Within r2SCAN, the (100) face of NbW2Mo4 (No. 69) (6.3 Å film) is found to have a surface energy of 3.62 J/m².
Within PBEsol+DMFT, TaWCr2 (No. 225) is found to have a calculated band gap of 0.00 eV.
Within LDA, the point defect P_{Se} (site 1 of 2) in NbWS3Se (No. 156) (12.5% P) (remark: doubtful: the cells may differ in a second way, such as a distortion that only some of them made, so their differences needn't come from the stated change) is found to have a density of states within about 0.4 eV of the Fermi level of 0.472 states/eV per atom.
The point defect I_{S} in a sheet of GaSF (1 in 12) was studied in r2SCAN, where its lattice constant a equals 3.707 Å, its height between the outermost atoms equals 3.298 Å, its mean distance from the doped site to its 3 nearest neighbours equals 2.800 Å and its change in area per atom equals 4.270 %.
Within r2SCAN+D3(BJ), a sheet of ScSe2 (P-1) (1 layer) (remark: doubtful) is found to have a hole mass (harmonic mean over directions) of 0.866 m_e.
Within PBEsol, the point defect Si_{As} (next to 2 Ga and 2 In) in ordered In0.75Ga0.25As0.75Sb0.25 (No. 25) (1 in 12) (remark: doubtful) is found to have a substitution energy of 1.11 eV.
The (100) face of RuIr4 (No. 87) (9.0 Å film) was studied in PET-OMAD-S (machine-learned potential), where its surface energy equals 3.47 J/m².
Within PBEsol, the (100) surface of MoAl (P4/nmm) (8.0 Å film) is found to have a density of states within about 0.2 eV of the Fermi level of 0.887 states/eV per atom.
Within PBEsol, the (11-20) surface of Pt3Ni4 (R3m) (4.0 Å film) is found to have a work function of 5.00 eV.
The (001) face of ZrVGe (No. 139) (7.2 Å film) was studied in PBEsol, where its density of states within about 0.2 eV of the Fermi level equals 0.849 states/eV per atom.
The (001) face of C54 RuAl2 (8.8 Å film) was studied in HSE06, where its calculated band gap equals 0.00 eV. Experimentally, bulk RuAl2 (Fddd) has a band gap of 0.3 eV (polycrystal, 95% dense, Arrhenius fit of resistivity above 500 K).
Within MGGAC, the (101) face of Nb4BSi (No. 124) (7.6 Å film) is found to have a work function of 3.60 eV.
Within r2SCAN+D3(BJ)-ATM, the (110) face of CaMgLa2 (No. 123) (5.7 Å film) is found to have a surface energy of 0.73 J/m².
Ba substituting for La in KLaTi2O6 (Imm2) (1 in 4) was studied in HSE06 (remark: doubtful: the k-mesh, or the interpolation on it, may be too coarse), where its net spin moment of the cell equals 1 μB and its largest spin moment on one atom equals 0.062 μB.
ordered Zr0.75Ti0.25CoGe (No. 8) was studied in PET-OMat-S (machine-learned potential), where its transverse speed of sound in a polycrystal equals 2.854 km/s and its elastic Debye temperature equals 380.9 K.
Within HSE06, the (100) surface of Al3B2As5 (I-4m2) (3.7 Å film) is found to have a calculated band gap of 2.07 eV.
The neutral point defect Li_{i} in MgHgZn4S6 (No. 156) (36-atom cell) was studied in PBEsol, where its calculated widest gap near the Fermi level equals 1.179 eV and its calculated gap between filled and empty levels equals 0.000 eV.
Ca9Ag18Cd2Ga16 (No. 8) (middle pair) was studied in PBEsol (remark: doubtful), where its interaction energy of the pair (negative for attraction) equals 0.027 eV.
The neutral point defect V_{P} (site 6 of 7) in ordered GaP0.875As0.125 (No. 156) (48-atom cell, from the pure elements) was studied in HSE06 (remark: doubtful: it includes the strain energy of another functional's geometry), where its formation energy equals 3.99 eV.
Fr2NaLiTe2 (P-4m2) was studied in PBEsol, where its volume equals 37.8 Å³ per atom.
PrY3Cu8P8 (No. 107) was studied in PBEsol+SOC, where its density of states within about 0.4 eV of the Fermi level equals 0.505 states/eV per atom, its largest spin moment on one atom equals 1.948 μB and its largest orbital moment on one atom, in size equals 1.655 μB.
The (10-10) surface of Fe7GaAl4 (P-3m1) (3.5 Å film) was studied in PBEsol+SOC, where its surface energy equals 2.47 J/m².
The point defect Y_{Pt} in MoPt2-type WPt2 (1 in 18) was studied in r2SCAN+D3(BJ)-ATM+SOC (remark: doubtful: it includes the strain energy of another functional's geometry), where its substitution energy equals 1.75 eV.
Within r2SCAN, the neutral point defect Al_{Y} (4-fold site) in Y3Al2 (No. 127) (30-atom cell) is found to have a density of states within about 0.4 eV of the Fermi level of 0.909 states/eV per atom.
Within vdW-DF-cx, Ti2Pt3 (No. 63) (remark: doubtful: it includes the strain energy of another functional's geometry) is found to have a formation energy of -0.96 eV per atom.
Within r2SCAN, the point defect Co_{Ni} (next to 3 Al, 7 Ni and 2 Zn) in Ni4ZnAl (No. 12) (1 in 24) is found to have a density of states within about 0.4 eV of the Fermi level of 0.950 states/eV per atom, a spin polarisation near the Fermi level of -9.94 %, a net spin moment of the cell of 2.653 μB and a largest spin moment on one atom of 1.830 μB.
A (100)-oriented slab of CaRuP (about 12 Å thick (on the ordered crystal's own axes)) was studied in PBEsol, where its lattice constant a equals 4.023 Å, its lattice constant b equals 6.788 Å, its mean distance to the nearest neighbour equals 2.512 Å and its height between the outermost atoms equals 10.82 Å.
Within HSE06, the (10-10) face of La3Bi2Se (No. 164) (15.7 Å film) is found to have a density of states within about 0.2 eV of the Fermi level of 0.330 states/eV per atom.
The (100) face of YScCr2O8 (No. 119) (10.4 Å film) was studied in HSE06 (remark: doubtful: the run may have ended in a false, metastable or unconverged electronic or spin state), where its density of states within about 0.2 eV of the Fermi level equals 0.117 states/eV per atom.
A (101) film of PtIn2 (about 11 Å thick, with Cd for the outermost In) was studied in r2SCAN, where its calculated band gap equals 0.00 eV.
NaLiRaSnSe4 (No. 82) was studied in PET-MAD-S 1.6 (machine-learned potential), where its shear modulus (Hill average) equals 13.84 GPa, its Young's modulus (Hill average) equals 35.90 GPa, its highest zone-centre vibration of the computed cell equals 305.6 cm⁻¹, its energy of mixing from Li2RaSnSe4 and Na2RaSnSe4 in the I-42m structure equals -8.523 meV/atom, its Poisson's ratio (Hill average) equals 0.297 and its longitudinal speed of sound in a polycrystal equals 3.162 km/s.
Within r2SCAN, Pd substituting for Co (14-fold site) in Y2Co17 (R-3m) (1 in 34) is found to have a lattice constant a of 8.309 Å, a lattice constant c of 12.12 Å, a mean distance from the doped site to its 14 nearest neighbours of 2.673 Å and a change in volume per atom of 1.239 %.